{"formula": "ordered Cd0.2Zn0.8S", "sg": "R3m, #160", "case": "+2.25% uniaxial strain along [0001]", "xc": "GGA-PBEsol", "atomic volume [A^3/atom]": 20}
{"formula": "BN", "sg": "P63/mmc", "case": "-1% biaxial strain in the (0001) plane", "xc": "r²SCAN+rVV10", "remark": "without LO-TO splitting", "highest optical phonon frequency at Γ [cm^-1]": 1433, "expt.": "unstrained BN (hexagonal, P63/mmc): highest zone-centre phonon 1370 cm⁻¹ (Lorentz oscillator parameters from literature infrared data)"}